DFT results

| Compound | Symmetry | Functional | Result | lab value |
|---|---|---|---|---|
| podlesnoite (BaCa2(CO3)2F2) | - | HSE06 | theoretical lowest direct bandgap 6.83 eV; theoretical E_g (with SOC) 6.76 eV | - |
| Zn2GeS4 | No. 121 | HSE06 | theoretical lowest direct bandgap 3.62 eV; theoretical E_g (with SOC) 3.60 eV | - |
| alarsite (aluminium arsenate) | - | HSE06 | theoretical lowest direct bandgap 6.40 eV | - |
| Zn3BeO4 | No. 121 | HSE06 | theoretical lowest direct bandgap 3.42 eV | - |
| BiSbTe3 | R3m | HSE06+D3 | theoretical lowest direct bandgap 0.42 eV; theoretical E_g (with SOC) 0.00 eV; D_calc 7.55 g/cm^3; energy above the convex hull of competing phases 4 meV atom⁻¹ | - |
| AgMg2AlTe4 | I-42m | HSE06 | theoretical lowest direct bandgap 2.68 eV | - |
| LuScO2I2 | No. 25 | HSE06 | theoretical lowest direct bandgap 3.86 eV | - |
| GaSb(BO3)2 | No. 5 | HSE06 | theoretical lowest direct bandgap 5.56 eV; theoretical E_g (with SOC) 5.33 eV; D_calc 3.70 g/cm^3; energy above the convex hull of competing phases -4 meV atom⁻¹ | - |
| RbCu3Te2 | No. 12 | HSE06 | theoretical lowest direct bandgap 1.09 eV | - |
| Mn2Ge3O8 | No. 12 | HSE06 | theoretical lowest direct bandgap 3.34 eV; D_calc 5.45 g/cm^3; energy above the convex hull of competing phases 6 meV atom⁻¹ | - |
| B2AsP | No. 122 | HSE06 | theoretical lowest direct bandgap 2.05 eV; theoretical E_g (with SOC) 1.82 eV | - |
| hexaindium heptasulfide | No. 11 | HSE06 | theoretical lowest direct bandgap 0.69 eV | band gap 0.75 eV (intrinsic dark conductivity) |
| NaInS2 | No. 33 | HSE06 | theoretical lowest direct bandgap 3.17 eV | - |
| Ti3GeO8 | C222 | HSE06 | theoretical lowest direct bandgap 4.07 eV; theoretical E_g (with SOC) 4.05 eV; D_calc 4.29 g/cm^3; energy above the convex hull of competing phases 27 meV atom⁻¹ | - |
| MgHgTe2 | P-4m2 | HSE06 | theoretical lowest direct bandgap 1.41 eV | - |
| In2TeO6 | P42/mnm | HSE06 | theoretical lowest direct bandgap 2.45 eV; theoretical E_g (with SOC) 2.46 eV | - |
| Ca3Ga2Si3O12 garnet | - | HSE06 | theoretical lowest direct bandgap 6.51 eV | - |
| zinc-blende CuCl | F-43m | r²SCAN+rVV10 | theoretical lowest direct bandgap 0.95 eV | band gap 3.4 eV |
| LaGaTe2 | No. 11 | r²SCANh | theoretical lowest direct bandgap 1.70 eV; D_calc 6.45 g/cm^3; energy above the convex hull of competing phases 43 meV atom⁻¹ | - |
| Ga2SiTe | No. 122 | r²SCANh | theoretical lowest direct bandgap 1.66 eV; D_calc 4.77 g/cm^3; energy above the convex hull of competing phases 22 meV atom⁻¹ | - |
| β-GaSe | P63/mmc | HSE06 | theoretical lowest direct bandgap 1.88 eV | smallest direct gap 1.97 eV (powder, diffuse reflectance) |
| RbPN2 | I-42d | r²SCAN+rVV10 | theoretical lowest direct bandgap 3.84 eV | - |
| Ra3Y4O9 | R-3 | HSE06 | theoretical lowest direct bandgap 4.64 eV | - |
| gallium orthotantalate | No. 30 | HSE06 | theoretical lowest direct bandgap 5.23 eV | - |